DFT (LDA) predicts that powellite (calcium molybdate) has an optical permittivity ε_opt of 4.24.
PBE0 predicts that Eu2W3O12 (C2/c) has an optical permittivity ε_opt of 3.69.
DFT-r2SCAN predicts that praseodymium scandate (PrScO3) (Pnma, No. 62) (at the r2SCAN+D4 geometry) has an optical permittivity ε_opt of 4.56.
BLYP predicts that CdCl2-type CoCl2 (R-3m) (remark: it relaxed far from the starting structure) has an optical permittivity ε_opt of 3.27.
revPBE+D3 gives 2H-molybdenum diselenide (P63/mmc, No. 194) an optical permittivity ε_opt of 15.1. Measurements on MoSe2 (P63/mmc) find an electronic permittivity of 17.1 (2H, in the basal plane, infrared reflectivity).
DFT-PBEsol gives tetragonal ADA (ammonium dihydrogen arsenate) an optical permittivity ε_opt of 2.57.
B3LYP predicts that γ-copper(I) bromide (F-43m, No. 216) has an optical permittivity ε_opt of 4.07. Experiment gives it an electronic permittivity of 4.4.
HSEsol predicts that rhombohedral boron carbide has an optical permittivity ε_opt of 7.26.
revPBE+D3 predicts that NaBa4Sb3O12 (Im-3m) has an optical permittivity ε_opt of 4.35.
r2SCAN+rVV10 predicts that NaCl-type lithium iodide has an optical permittivity ε_opt of 3.87. When LiI (Fm-3m) is measured, the electronic permittivity is 3.8.
DFT-PBEsol predicts that 6H-perovskite Ba3MgO9Sb2 has an optical permittivity ε_opt of 4.06.
r2SCAN+D3 gives KTA (potassium titanyl arsenate) an optical permittivity ε_opt of 3.52.
DFT-HSE06 predicts that lithium gadolinium fluoride (LiGdF4) (I41/a, No. 88) (at the r2SCAN+D4 geometry) (remark: on the structure from r²SCAN+D4) has an optical permittivity ε_opt of 2.23.
DFT-r2SCAN predicts that magnesite (MgCO3) (R-3c) (on the r2SCAN+rVV10 structure) has an optical permittivity ε_opt of 2.67.
r2SCAN+rVV10 with independent particles and G0W0's gap gives B1 strontium sulfide (after r2SCAN+rVV10 structural relaxation) an optical permittivity ε_opt of 3.93. In the lab, it shows an electronic permittivity of 4.4 (rock-salt).
r2SCANh gives cubic strontium fluoride (Fm-3m, No. 225) an optical permittivity ε_opt of 2.12. Experiment gives it an electronic permittivity of 2.07 (fluorite).
RPBE gives normal spinel magnesium aluminate an optical permittivity ε_opt of 3.09. Experiment gives it an electronic permittivity of 3 (from n squared).
r2SCAN with independent particles and r2SCAN's gap predicts that cubic magnesium germanide (r2SCAN-optimized structure) has an optical permittivity ε_opt of 13.4. When it is measured, the electronic permittivity is 13.9.
RPBE gives zinc-blende boron phosphide an optical permittivity ε_opt of 9.14. Measurements on it find an electronic permittivity of 8.2 (zinc-blende).
BLYP gives 6H-perovskite Ba3O9Sb2Zn an optical permittivity ε_opt of 4.33.
DFT-r2SCAN gives NaCl-type cesium fluoride an optical permittivity ε_opt of 2.27. In experiments on CsF (Fm-3m), the electronic permittivity is 2.16 (293 K).
HSE06+D3 predicts that wolframite-type manganese molybdate (P2/c, No. 13) (remark: D3 may have made this false) has an optical permittivity ε_opt of 5.45.
DFT-HSE06 gives NaCl-type potassium iodide (after r2SCAN+rVV10 structural relaxation) (remark: on the structure from r²SCAN+rVV10) an optical permittivity ε_opt of 2.76. In the lab, KI (Fm-3m) shows an electronic permittivity of 2.69 (rock-salt, square of optical refractive index).
HSEsol gives rock-salt tin(II) telluride (Fm-3m, No. 225) an optical permittivity ε_opt of 53.0. Experiment gives SnTe (Fm-3m) an electronic permittivity of 45.